* alpha-cristobalite-like CO2 in P41212, -3.6% biaxial strain in the (001) plane: PBEsol effective mass of electrons 0.85 m_0
* SiGe in P3m1, no. 156: PBEsol lattice constant a 3.923 Å, unit cell dimension c 12.86 Å, density 3.905 g cm⁻³, mean nearest-neighbor separation 2.387 Å, shortest Si–neighbor distance in the first coordination shell 2.349 Å, first-shell Si bond distance (max.) 2.422 Å
* double perovskite Ba2ZnMoO6, (001) in-plane biaxial strain of -1.5%: PBEsol density 6.819 g cm⁻³, mean nearest-neighbor separation 2.110 Å, shortest O–neighbor distance in the first coordination shell 1.912 Å, first-shell O bond distance (max.) 2.178 Å, lattice strain perpendicular to the (001) planes 1.782 %
* 4H-SnSe2 in P63mc, no. 186, (0001) in-plane biaxial strain of -4.5%: PBE+D3(BJ) mean atomic volume 24 A^3/atom; vs observed: unstrained SnSe2 (P-3m1): volume = 25.64 Å³/atom (diffraction)
* Ti4CN3 in Cmmm: PBEsol mean atomic volume 9 A^3/atom
* InB2N2P in Amm2, no. 38: r2SCAN+rVV10 formation energy per atom -0.1 eV per atom
* Zn8S7Se in P3m1, no. 156, (0001) in-plane biaxial strain of +0.75%: MACE-MPA-0 (machine-learned potential) mean atomic volume 21 A^3/atom
* GdRhIn5 in P4/mmm, no. 123: LAK theoretical energy band gap 0.0 eV
* Pb2ZrGeO6 in Amm2, no. 38, (100) in-plane biaxial strain of -1.2%: PBEsol mean atomic volume 13 A^3/atom
* TaGeSi in P2, at 8 GPa: SCAN average DOS within approximately ±0.4 eV of the Fermi level 0.321 states/eV per atom
* GaAlNSb in P3m1, no. 156: PBEsol (remark: doubtful: the cell is unstable against strain in DFT) elastic tensor component C11 159.8 GPa, elastic tensor component C12 85.01 GPa, elastic tensor component C13 16.63 GPa, elastic tensor component C33 73.97 GPa, elastic tensor component C44 -47.90 GPa
* HfTa4NbC6 in P3m1, -2.4% uniaxial strain along [11-20]: PBE average DOS within approximately ±0.4 eV of the Fermi level 0.293 states/eV per atom